Computed values

1. tetragonal LuGaO3 (I4/mcm, tetragonal): GGA-PBEsol (remark: doubtful) reciprocal of the direction-averaged inverse hole effective mass 2.140 mₑ
2. monoclinic In5AlSb4As2 (Cm, monoclinic): PET-OMAD-S (machine-learned potential) (remark: without LO-TO splitting) maximum zone-center phonon frequency (no LO-TO splitting) 298 cm⁻¹
3. trigonal GaAlAsSb (P3m1, trigonal), -1.6% uniaxial strain parallel to [0001]: GGA-PBE strain averaged over the two transverse directions 0.287 %
4. B2PN, sheet: HSE03 theoretical lowest direct band-gap energy E_dir 2.566 eV
5. Al3Cu (Pm-3m): r²SCAN (remark: doubtful) electronic density of states near the Fermi level (within about 0.2 eV) 0.343 states/eV per atom, Fermi velocity averaged over the Fermi surface 12.55 10⁵ m/s
6. TiMoCo2Si2 (P21/m): GGA-PBE ρ 6.879 g/cm3, mean nearest-neighbor separation 2.370 Å, a-axis lattice constant 6.085 Å, lattice parameter b 3.644 Å, unit-cell edge length c 6.921 Å, conventional unit-cell parameter β 90.66 degrees
7. trigonal Ga4TeSeS2 (P3m1, trigonal): PBE+D3 average volume per atom 25.1 Å³/atom
8. monoclinic Fe3Ni4 (C2/m, monoclinic), biaxially strained by -1% in the (100) plane: GGA-PBE average volume per atom 11.2 Å³/atom
9. orthorhombic CuZr (Cmcm, orthorhombic): r²SCAN (remark: doubtful: it includes the strain energy of another functional's geometry) ΔEf -0.13 eV/atom
10. tetragonal In2PAs (P-4m2, tetragonal), shear strain of +1.2% between the [110] and [001] directions: GGA-PBEsol (remark: without LO-TO splitting) maximum zone-center phonon frequency (no LO-TO splitting) 299 cm⁻¹
11. KO3Cl phase II (R3m): GGA-PBEsol ΔEf -0.85 eV/atom [experiment: KO3Cl (P21/m): formation enthalpy = -397.7 kJ/mol (298.15 K, National Bureau of Standards evaluation of thermochemical measurements)]
12. monoclinic HfSi5N8 (Pm, monoclinic): vdW-DF-cx (remark: doubtful) me* 0.99 mₑ
13. tetragonal FeNi3CuAl3 (P4mm, tetragonal): PET-OMat-S (machine-learned potential) Voigt–Reuss–Hill shear modulus 68.61 GPa, Hill Young's modulus EH 180.9 GPa, C11 198.9 GPa, C12 163.3 GPa, C13 133.4 GPa, C33 235.5 GPa
14. orthorhombic AlSb (Cmcm, orthorhombic): PET-OMAD-S (machine-learned potential) (remark: doubtful: it relaxed to a cell whose proportions differ from the given one's by over 8%) ΔEf 0.01 eV/atom [experiment: AlSb (zincblende, F-43m): formation enthalpy = -50.2 kJ/mol (300 K)]
15. PtPdSe4 (P21/c), +3% biaxial strain in the (001) plane: SCAN theoretical energy gap 0.00 eV
16. GaAl7N8 (P3m1), at 4.5 GPa: GLLB-SC reciprocal of the direction-averaged inverse hole effective mass 0.867 mₑ
17. rocksalt NaF, under uniaxial strain of +2% in the [110] direction, other dimensions fixed: GGA-PBE theoretical energy gap 5.99 eV [experiment: unstrained NaF (Fm-3m): band gap = 11.5 eV (approximate value)]
18. CoFe (Pm-3m): r²SCAN electronic density of states near the Fermi level (within about 0.2 eV) 0.324 states/eV per atom, Fermi velocity averaged over the Fermi surface 6.941 10⁵ m/s, degree of spin polarisation around EF -20.17 %, largest atomic spin magnetic moment 3.096 Bohr magnetons [experiment: ordered moment = 3 μB (B2, for Fe, ordered alloy, approximate value, polarised neutron diffraction)]
19. rhombohedral KNO3 (R3m, rhombohedral), +3% uniaxial strain parallel to [1-100]: GGA-PBE (remark: without LO-TO splitting) maximum zone-center phonon frequency (no LO-TO splitting) 1343 cm⁻¹
20. rhombohedral RbLuAsI (R3m, rhombohedral), pressure: 4 GPa: revPBE theoretical lowest direct band-gap energy E_dir 2.075 eV
21. monoclinic Hf5NbC6 (C2/m, monoclinic), (001) biaxial strain, ε∥ = +2%, ε⊥ = 0: r²SCAN (remark: doubtful) energy relative to the unstrained structure 18.98 meV/atom
22. orthorhombic FePtPdNi (Pmmm, orthorhombic), +1% uniaxial strain parallel to [001]: PET-OMat-S (machine-learned potential) energy relative to the unstrained structure 0.686 meV/atom, uniaxial stress σ (positive in tension) 1.587 GPa
23. trigonal Sb4Al2N3As3 (P3m1, trigonal), at the lattice parameters of In4Al2N3As3: LAK electronic density of states near the Fermi level (within about 0.4 eV) 0.333 states/eV per atom
24. orthorhombic CuAlSSe (Pmm2, orthorhombic): GGA-PBEsol (remark: doubtful) relative permittivity εr (electronic contribution, averaged over directions) 7.474, orientationally averaged refractive index in the long-wavelength limit 2.734